TlSe (space group No. 194), optimized from the NiAs prototype | LDA | cell volume per atom: 26 Å^3/atom [measured: TlSe (I4/mcm): volume 28.02 Å³/atom (diffraction)]
RhCu (space group No. 187), (0001) in-plane biaxial strain of +1% | revPBE | average DOS within approximately ±0.2 eV of the Fermi level: 1.329 states/eV per atom | mean carrier speed at the Fermi energy: 2.825 10⁵ m/s | DOS spin polarization near EF: -19.22 % | max. atomic spin moment ms: 0.277 Bohr magnetons
In6PAs5 (space group No. 156) | PET-OMAD-S (machine-learned potential) (remark: without LO-TO splitting) | highest phonon wavenumber at q = 0 (without LO–TO splitting): 310 cm-1
MnFe3Ni12 (space group No. 123), (001) in-plane biaxial strain of -0.8% | SevenNet-0 (machine-learned potential) | cell volume per atom: 11 Å^3/atom
V10Sn3Si3 (space group P-62m), -1.2% biaxial strain in the (10-10) plane | SCAN | average DOS within approximately ±0.4 eV of the Fermi level: 0.726 states/eV per atom
TiTaCo2Si2 (space group No. 31), uniaxially strained by +1% along [001] | PBEsol | average DOS within approximately ±0.4 eV of the Fermi level: 0.648 states/eV per atom | elastic strain energy: 1.116 meV/atom | uniaxial stress (tension positive): 2.802 GPa
CdHgMg2Se4 (space group No. 25), shear strain of +3% between the [010] and [100] directions | PET-OMAD-S (machine-learned potential) | lowest q = 0 optical phonon frequency ν_opt (minus sign if imaginary): 24.99 cm-1
InScAl2Sb4 (space group Pmm2) | PBE | conduction-band effective mass: 0.61 m_0
Mg6S3Te2Se (space group No. 157) | PET-OMAD-S (machine-learned potential) (remark: without LO-TO splitting) | highest phonon wavenumber at q = 0 (without LO–TO splitting): 335 cm-1
HfTi2SiO8 (space group No. 6), uniaxially strained by +3% along [010] | PBEsol | conduction-band effective mass: 1.20 m_0
GeSb2Te4, free-standing 2D crystal | PBEsol | average in-plane Young's modulus Y2D: 88.91 N/m
AuSb2GaTe5 (space group P-3m1), P-3m1 order with 0% unlike pairs | rVV10 | computed bandgap energy: 0.0 eV
HfSn2 (space group No. 180), (0001) in-plane biaxial strain of +1.2% | PBEsol | cell volume per atom: 22 Å^3/atom
Pb3CdS4 (space group No. 47), (001)-plane biaxial strain: +2%, cell clamped out of plane | PBE | elastic strain energy: 7.306 meV/atom | mean in-plane stress (negative in compression): 2.347 GPa
ordered W0.5Mo0.5S2 (space group No. 187) | vdW-DF | conduction-band effective mass: 0.74 m_0
ordered W0.75Mo0.25S2 (space group No. 187), (0001)-plane biaxial strain: -4.5%, cell clamped out of plane | PBE+D3(BJ) (remark: without LO-TO splitting) | highest phonon wavenumber at q = 0 (without LO–TO splitting): 485 cm-1
ordered GeS0.5Se1.5 (space group No. 5), +1.6% strain along the [001] axis, no transverse cell relaxation | r²SCAN (remark: without LO-TO splitting) | highest phonon wavenumber at q = 0 (without LO–TO splitting): 361 cm-1
CuTe2Br, free-standing 2D crystal, constrained to the CuTe2Cl lattice | PET-MAD-S 1.6 (machine-learned potential) (remark: without LO-TO splitting) | highest phonon wavenumber at q = 0 (without LO–TO splitting): 198 cm-1
WC-type NbN | PBE | average DOS within approximately ±0.2 eV of the Fermi level: 0.123 states/eV per atom
SnGeSi2O8 (space group No. 6), (010) in-plane biaxial strain of +2% | LDA | elastic strain energy: 9.494 meV/atom | mean in-plane stress (negative in compression): 8.096 GPa
ordered Sc0.5Al0.5N (space group No. 156), uniaxially strained by +2.4% along [11-20] | PET-OMAD-S+D3(BJ) (machine-learned potential) | cell volume per atom: 12 Å^3/atom
TiNbO4 (space group No. 119), (001) in-plane biaxial strain of +2.4% | rSCAN | computed bandgap energy: 0.0 eV
KO4Br (space group No. 88) | PBE | cell volume per atom: 18 Å^3/atom [measured: KO4Br (Pnma): volume 16.50 Å³/atom (diffraction)]
CuCNTe (space group No. 160) | MACE-MPA-0 (machine-learned potential) | second-order elastic constant C44: 9.33 GPa | Poisson's ratio (Hill): 0.364 | polycrystalline P-wave velocity: 3.805 km s⁻¹ | vt (polycrystal): 1.758 km s⁻¹ | Debye characteristic temperature from elastic data: 204.7 K
ZrSiC2 (space group No. 160) | PBEsol (remark: doubtful) | lattice parameter c: 16.88 Å
RbLiNb2O6 (space group No. 146) | HSE06@PBE | computed direct gap Eg,dir: 5.963 eV
Cd7S3Se2Te2 (space group No. 44), (010)-plane biaxial strain: +1%, cell clamped out of plane | PBE | reciprocal of the direction-averaged inverse hole effective mass: 0.149 m_0 | elastic strain energy: 1.357 meV/atom | mean in-plane stress (negative in compression): 0.965 GPa
cubic perovskite KMgH3, (001) in-plane biaxial strain of +1.5% | PBE | lowest q = 0 optical phonon frequency ν_opt (minus sign if imaginary): 175.5 cm-1
W2MoS3Se3, free-standing 2D crystal, biaxial strain ε∥ = +1% | GLLB-SC | conduction-band effective mass: 0.37 m_0
Nb3V3S8 (space group No. 6) | MACE-MPA-0 (machine-learned potential) (remark: without LO-TO splitting) | highest phonon wavenumber at q = 0 (without LO–TO splitting): 373 cm-1
ReSTe (space group No. 160) | PBE+D3(BJ) | mass per unit volume: 9.528 g cm⁻³ | mean nearest-neighbour (NN) spacing: 2.501 Å | lattice constant a: 3.230 Å | lattice parameter c: 20.02 Å | ⟨d⟩ from the Re site to its 6 NNs: 2.574 Å
ordered GaSb0.25P0.75 (space group No. 215), constrained to the Al4SbP3 lattice | PET-OMAD-S (machine-learned potential) | bulk modulus B0: 64 GPa